Calculated properties

ordered W₀.₅Mo₀.₅O₃ (P2₁/m, monoclinic), uniaxially strained by -1.6% along [010]
functional: rev-vdW-DF2
V/N: 13 A^3/atom

Ge₂BiSbTe₅ (P1, triclinic), P1-ordered, unlike-pair fraction 56%
functional: PBE
remark: doubtful: it includes the strain energy of another functional's geometry
relative energy E_rel (reference: Cm ordering): -1.851 meV atom⁻¹

half-Heusler SnAuMg (F4̄3m, cubic)
functional: PBE
V/N: 23 A^3/atom
lab value: volume = 21.95 Å³/atom (diffraction)

ordered Ge₀.₂₅Sn₀.₅Si₀.₂₅O₂ (C2/m, monoclinic), in the HfSn₂SiO₈ lattice
functional: PBE
average nearest-neighbor distance: 1.930 Å
mean Ge-site bond distance (CN = 6): 1.999 Å